First-principles data

According to HSE, tetragonal ZnSnP2 (I-42d, #122) has a computed band gap with spin-orbit coupling of 1.73 eV. Experiment gives it a band gap of 1.45 eV (chalcopyrite). According to dielectric-dependent hybrid r²SCAN, CuAlSe2 (I-42d) has a computed band gap with spin-orbit coupling of 2.59 eV. Experimentally, it has a band gap of 2.65 eV. At the dielectric-dependent hybrid r²SCAN level, tetragonal CdSnP2 (I-42d, #122) shows a computed band gap with spin-orbit coupling of 1.32 eV. When it is measured, the band gap is 1.14 eV. According to HSE, AgAlS2 (I-42d) has a computed band gap with spin-orbit coupling of 3.19 eV. Experimentally, it has a band gap of 3.13 eV (chalcopyrite).